First-principles data

compound & space group & system & functional & remark & result & experiment \\
\hline
Li2ZnPbO4 & I-42m & keeping the Li2CdPbO4 lattice & GW (G₀W₀@HSE06) & - & theoretical band gap 2.34 eV & - \\
scheelite-type barium tungsten oxide & I4_1/a & -3% isotropic strain within the (001) plane & PBEsol & - & volume 16.0 Å³/atom & - \\
FrRbAg2Te2 & C2/m & - & HSE06 & - & theoretical band gap 1.20 eV & - \\
orthorhombic LaScO3 & Pnma & +1.2% uniaxial strain along [010] & PET-MAD-S 1.6 (machine-learned potential) & - & volume 13.3 Å³/atom & unstrained LaScO3 (Pnma): volume = 13.31 Å³/atom (diffraction) \\
P2Se & P2_1/m & +0.75% isotropic strain within the (001) plane & LDA & - & energy relative to the unstrained cell 0.820 meV/atom; mean in-plane stress, positive in tension 1.046 GPa & - \\
AuCuGa2Te3Se & Cm & - & HISS & - & mean electron effective mass 0.08 m_e & - \\
SrRuTeO6 & P312 & - & vdW-DF2 & without LO-TO splitting & highest zone-center phonon frequency 614 cm-1 & - \\
ZrSiO4 & I41/amd & -1% biaxial strain in the (110) plane & TPSSh & - & theoretical smallest direct gap 6.088 eV & - \\
Mg6NiPtPd4 & I4/mmm & - & optB86b-vdW & - & volume 15.4 Å³/atom & - \\
Ti3Pt2PdCu2Al & Amm2 & - & LDA & - & density of states within about 0.2 eV of the Fermi level 0.939 states/eV per atom & - \\
Sc2S2Te & Immm & - & r2SCAN & - & theoretical smallest direct gap 1.579 eV & - \\
ZrTiSi2 & Pmc2_1 & - & r2SCAN & - & density 4.969 g/cm³; mean distance to the nearest neighbour 2.538 Å; lattice constant a 3.717 Å; lattice constant b 5.170 Å; lattice constant c 6.793 Å; shortest distance from Ti to another atom 2.661 Å & - \\
Y2Pt3Zn & R-3m & - & r2SCAN & - & density 12.47 g/cm³; mean distance to the nearest neighbour 2.758 Å; lattice constant a 5.539 Å; lattice constant c 12.46 Å; mean distance from the Pt site to its 12 nearest neighbours 2.928 Å & - \\
LaPtSi & Fdd2 & - & r2SCAN+rVV10 & - & density of states within about 0.4 eV of the Fermi level 0.614 states/eV per atom & - \\
Sn2AsS & R-3m & -3.6% uniaxial strain along [11-20] & PBEsol & - & lowest optical phonon at the zone centre (negative if imaginary) 44.62 cm⁻¹ & - \\
Mg2Zr3In3 & C222 & - & LDA & doubtful: it includes the strain energy of another functional's geometry & energy of mixing from MgZr3 and MgIn3 in the I4/mmm structure -102.6 meV/atom & - \\
Sn3Si4C3 & R3m & - & r2SCAN & - & volume 17.9 Å³/atom & - \\
BaSrPb4Te6 & C2/m & -3.6% axial strain in the [010] direction & r2SCAN & - & volume 36.5 Å³/atom & - \\
Cu2SiS3 & Imm2 & - & PET-OMat-S (machine-learned potential) & - & volume 17.8 Å³/atom & - \\
Hf2SnGeO8 & C222 & - & SevenNet-0+D3(BJ) (machine-learned potential) & - & formation energy -2.60 eV/atom & - \\
Sr2PdSe & R-3m & - & PET-OMat-S (machine-learned potential) & - & elastic constant C44 25.53 GPa; Poisson's ratio (Hill average) 0.260; longitudinal speed of sound in a polycrystal 3.556 km/s; transverse speed of sound in a polycrystal 2.026 km/s; elastic Debye temperature 213.2 K & - \\
TiVAl2 & I4/mmm & - & HISS & without LO-TO splitting & highest zone-center phonon frequency 334 cm-1 & - \\
RbBa2O6At & R-3 & - & r2SCAN & - & mean electron effective mass 0.76 m_e & - \\
CaIrSn & P4/nmm & - & WC & - & density of states within about 0.2 eV of the Fermi level 0.492 states/eV per atom & - \\